DFT results

CsKScInCl6 in #146 | r2SCAN+rVV10 | mixing energy relative to Cs2ScInCl6 and K2ScInCl6 in the R-3 structure: 5.994 meV/atom
ThSi2-type YSi2 in I41/amd, +0.5% biaxial strain in the (001) plane | HSE | cell volume per atom: 19 A^3/atom [experimental value: unstrained YSi2 (P6/mmm): volume 17.53 Å³/atom (diffraction)]